Simulation summary

Q: What does HSE06 give for O<sub>2</sub>Ti-II [Pbcn] (+1% uniaxial deformation along [001])?
A: The computed bandgap is 4.19 eV.
Experimentally, O2Ti (Pbcn) has a band gap of 3.18 eV (powder, nanostructure, valence-loss EELS and UV-VIS diffuse reflectance).